Crystal, Space group, System, Method, Result, experiment
BaSeS, "Cc, monoclinic", -, DFT (PBE), lattice parameter along the a axis 9.523 angstrom; length of lattice vector b 4.928 angstrom; c 9.291 angstrom; mass per unit volume 4.270 g/cm^3; avg. NN distance rNN 2.606 angstrom; angle between the a and c axes of the conventional cell 117.6 degrees, -
In2Ga2P3As, "Cmm2, orthorhombic", "Te-for-As substitution (Te_As), 1 out of 4", DFT (r2SCAN), lattice parameter along the a axis 8.159 angstrom; length of lattice vector b 8.159 angstrom; c 5.791 angstrom; average bond length at the dopant site (4 nearest neighbors) 2.772 angstrom; relative change in volume per atom 2.410 %, -
defect chalcopyrite ZnIn2Se4, -, "Cd-for-In substitution (Cd_In) (site 1 of 2), 25% Cd doping, +0.75% biaxial strain in the (001) plane", DFT (PBEsol), lattice parameter along the a axis 5.718 angstrom; c 11.23 angstrom; average bond length at the dopant site (4 nearest neighbors) 2.620 angstrom; relative change in volume per atom -1.547 %, -
Sn3Ge3N8, "P-6, hexagonal", -, DFT (PBEsol), lattice parameter along the a axis 8.412 angstrom; c 3.243 angstrom; mass per unit volume 5.732 g/cm^3; avg. NN distance rNN 1.897 angstrom; average distance d_avg from Sn to the 4 nearest atoms 2.028 angstrom, -
LiCd, "P-6m2, hexagonal", "Mg-for-Cd substitution (Mg_Cd), 1 out of 18", DFT (PBE), lattice parameter along the a axis 3.100 angstrom; c 4.792 angstrom; average bond length at the dopant site (12 nearest neighbors) 3.064 angstrom; relative change in volume per atom -0.147 %, -
perovskite LaLuO3, -, -, DFT (PBEsol), lattice parameter along the a axis 5.981 angstrom; length of lattice vector b 8.329 angstrom; c 5.784 angstrom; mass per unit volume 8.341 g/cm^3; avg. NN distance rNN 2.229 angstrom; shortest interatomic distance d_min 2.190 angstrom, -
Y2ScInN4, P2/m, "Zr substituting for Y (site 1 of 2), 1 in 8", DFT (PBEsol), lattice parameter along the a axis 5.725 angstrom; length of lattice vector b 3.331 angstrom; c 5.789 angstrom; average bond length at the dopant site (6 nearest neighbors) 2.287 angstrom; relative change in volume per atom -1.292 %, -
ZrTiO4, "P2/c, monoclinic", -, DFT (PBEsol), lattice parameter along the a axis 5.473 angstrom; length of lattice vector b 5.490 angstrom; c 5.755 angstrom; mass per unit volume 4.411 g/cm^3; avg. NN distance rNN 1.945 angstrom; angle between the a and c axes of the conventional cell 117.8 degrees, "ZrTiO4 (orthorhombic, Pbcn): density = 5.15 g/cm³ (theoretical density from unit cell)"
In3Ga2AlN6, "P3m1, trigonal", -, DFT (PBE), lattice parameter along the a axis 3.379 angstrom; c 16.62 angstrom, -
In7GaAsSb7, "P1, triclinic", "Sn-for-Sb substitution (Sn_Sb) (site 2 of 7), 1 out of 14", DFT (PBEsol), lattice parameter along the a axis 4.527 angstrom; length of lattice vector b 7.854 angstrom; c 15.06 angstrom; average bond length at the dopant site (4 nearest neighbors) 2.776 angstrom; relative change in volume per atom -0.046 %, -
Al5PAs3Sb, "R3m, rhombohedral", -, DFT (PBE), lattice parameter along the a axis 4.090 angstrom; c 50.17 angstrom; mass per unit volume 3.512 g/cm^3; avg. NN distance rNN 2.473 angstrom; shortest interatomic distance d_min 2.389 angstrom, -
Mg2Zn3O5, "Cm, monoclinic", -, DFT (PBEsol), lattice parameter along the a axis 10.67 angstrom; length of lattice vector b 3.238 angstrom; c 7.896 angstrom; mass per unit volume 4.550 g/cm^3; avg. NN distance rNN 1.969 angstrom; angle between the a and c axes of the conventional cell 119.7 degrees, -
zincblende GaP, -, -, DFT (PBEsol), lattice parameter along the a axis 5.435 angstrom; mass per unit volume 4.166 g/cm^3; avg. NN distance rNN 2.353 angstrom; average distance d_avg from Ga to the 4 nearest atoms 2.353 angstrom, "a = 5.451 Å (powder X-ray diffraction), density = 4.13 g/cm³ (theoretical density)"
GeCr2SiSe6, -, sheet, DFT (PBE), lattice parameter along the a axis 6.318 angstrom; length of lattice vector b 10.96 angstrom; avg. NN distance rNN 2.391 angstrom; thickness t measured between outermost atomic centres 3.257 angstrom; average distance d_avg from Ge to the 4 nearest atoms 2.387 angstrom, -
Hg4SSe2Te, "Amm2, orthorhombic", -, DFT-LDA, lattice parameter along the a axis 4.323 angstrom; length of lattice vector b 8.666 angstrom; c 12.22 angstrom, -
Ge5Sn7, "Pmm2, orthorhombic", -, DFT (PBEsol), lattice parameter along the a axis 4.370 angstrom; length of lattice vector b 4.377 angstrom; c 18.57 angstrom, -
WMoS2Se2, "P3m1, trigonal", -, PBE+D3(BJ), lattice parameter along the a axis 3.219 angstrom; c 12.51 angstrom, -
Na2CdPb, "F-43m, cubic", -, DFT (PBE), lattice parameter along the a axis 7.519 angstrom; mass per unit volume 5.713 g/cm^3; avg. NN distance rNN 3.256 angstrom; shortest interatomic distance d_min 3.256 angstrom, a = 7.39 Å (diffraction)
Ti2MoNiSi4, Pm, -, DFT (PBEsol), lattice parameter along the a axis 4.772 angstrom; length of lattice vector b 3.550 angstrom; c 6.641 angstrom; mass per unit volume 5.418 g/cm^3; avg. NN distance rNN 2.373 angstrom; average distance d_avg from Mo to the 6 nearest atoms 2.522 angstrom, -
AlB2-type TiB2, P6/mmm, "W substituting for Ti, 1 in 8", DFT (r2SCAN), lattice parameter along the a axis 3.033 angstrom; c 3.212 angstrom; average bond length at the dopant site (12 nearest neighbors) 2.385 angstrom; relative change in volume per atom -0.134 %, -
cubic GaAs, -, "Ge-for-As substitution (Ge_As), 1 out of 16", DFT (PBEsol), lattice parameter along the a axis 5.691 angstrom; average bond length at the dopant site (4 nearest neighbors) 2.426 angstrom; relative change in volume per atom 0.068 %, -
Y2C2IBr, "Cm, monoclinic", -, PBE+D3(BJ), lattice parameter along the a axis 7.079 angstrom; length of lattice vector b 3.805 angstrom; c 10.12 angstrom; mass per unit volume 4.996 g/cm^3; avg. NN distance rNN 2.210 angstrom; angle between the a and c axes of the conventional cell 94.38 degrees, -
TiO2(B), -, -, DFT (r2SCAN), lattice parameter along the a axis 12.21 angstrom; length of lattice vector b 3.744 angstrom; c 6.560 angstrom; mass per unit volume 3.699 g/cm^3; avg. NN distance rNN 1.856 angstrom; angle between the a and c axes of the conventional cell 107.0 degrees, "a = 12.197, b = 3.754, c = 6.535 Å (on the paper's own axes), density = 3.73 g/cm³ (TiO2(B), monoclinic)"
η-AuSn4, Ccce, -, DFT (PBEsol), lattice parameter along the a axis 6.490 angstrom; length of lattice vector b 11.76 angstrom; c 6.523 angstrom; mass per unit volume 8.959 g/cm^3; avg. NN distance rNN 2.861 angstrom; shortest interatomic distance d_min 2.861 angstrom, "a = 6.516 Å (298 K, Bond X-ray diffractometry, on the paper's own axes); AuSn4 (Aea2): density = 8.931 g/cm³ (297.8 K, specific gravity of alloy at this composition)"